Calculated properties

Crystal  Space group  System  Theory  Remark  Valence band maximum below the vacuum level [eV]  observed
R-Nb2O5(1 0 0)  C2/m  film 12.9 angstroms in thickness  DFT-PBE  -  5.85  Nb2O5 (phase not stated): ionisation energy 7.79 eV
Cs3HF2(0 0 1)  Immm  film 12.8 angstroms in thickness  DFT-r2SCAN  -  3.25  -
beta-Cu2HgI4  I-42m  (101) surface, 16.2 Å film  DFT (LDA)  -  5.15  -
Sc2TaNbO8  Immm  (001) surface, 3.4 Å film  RPBE  -  6.24  -
Sn2Si3C2Ge3  R3m  (11-20) surface, 7.5 Å film  DFT-r2SCAN  -  4.54  -
β-Si3N4(0001)  -  film 4.4 angstroms in thickness  r²SCAN+D3(BJ)  -  5.99  -
PtAsBr  P3m1  sheet, 1 layer  PBE+D3(BJ)  doubtful  5.85  -
alpha-quartz SiO2(0001)  P3221  film 5.5 angstroms in thickness  HSE06@PBE  -  9.61  SiO2 (amorphous): ionisation energy 9.4 eV
SrCaTi2O6  I-42m  (100) surface, 5.5 Å film  DFT-r2SCAN  -  5.85  -
Sc2O3  P-3m1  (0001) surface, 16.6 Å film  DFT-PBEsol  -  6.94  -
TaVO5(0 1 0)  P21/m  film 9.4 angstroms in thickness  DFT-HSE06  -  7.49  -
ZrSn3S8  P2/m  freestanding sheet, number of layers: 2  r²SCAN+rVV10  -  6.97  -
In2AlP3(0 1 0)  Imm2  film 18.2 angstroms in thickness  PBE+D3(BJ)  -  5.21  -
In2AlAsSb2(11-20)  P3m1  film 4.5 angstroms in thickness  DFT-r2SCAN  -  5.30  -
Al4PAs2Sb  -  (11-20)-oriented film, film thickness ~8 Å, plane indexed on the ordered lattice, N replacing the outermost Sb atoms  PBE0@PBE  -  5.96  -
BaTeO3(0 0 1)  P21/m  film 20.3 angstroms in thickness  DFT-r2SCAN  -  5.31  -
AlBN2(11-20)  P3m1  film 5.7 angstroms in thickness  DFT-r2SCAN  -  5.41  -
InGaSe2  P3m1  freestanding sheet, 1L  PBE+D3(BJ)  doubtful  5.84  -
LiAlH4(1 1 0)  P-43m  film 8.5 angstroms in thickness  DFT-r2SCAN  -  6.96  -
antifluorite Na2Te(1 1 0)  -  film 12.9 angstroms in thickness  DFT-PBE  -  4.63  -
BaWO4(1 1 0)  I41/amd  film 5.7 angstroms in thickness  HSE06@PBE  -  8.21  -
As  Cmce  freestanding sheet, number of layers: 2  r²SCAN+rVV10  -  4.64  -
SnGeSe3S  -  freestanding sheet  DFT-PBE  -  5.85  -
YNbO4(1 0 0)  P21  film 5.1 angstroms in thickness  DFT-r2SCAN  doubtful  7.05  -
rutile TiO2(0 0 1)  P42/mnm  film 4.4 angstroms in thickness  DFT-HSE06  -  6.33  ionisation energy 7.36 eV (single crystal, (001) face, photoelectron spectroscopy)
MgZr2O5(0 0 1)  Cmcm  film 10.4 angstroms in thickness  DFT-PBEsol  -  5.40  -
Ba2YNbO6  Fm-3m  (110) surface, 11.9 Å film  DFT-r2SCAN  -  5.42  -
SnSiO4  P21  (001) surface, 9.4 Å film  DFT-PBE  -  8.16  -
α-cristobalite GeO2(0 0 1)  -  film 11.0 angstroms in thickness  r²SCAN+rVV10  -  8.46  -
Rh2O3(0001)  R-3c  film 9.4 angstroms in thickness  RPBE  -  4.86  -
monoclinic ZnWO4(0 0 1)  -  film 9.8 angstroms in thickness  HSE06@PBE  -  9.05  -
MgZn4O5  C2/m  (100) surface, 17.4 Å film  HSEsol  -  5.60  -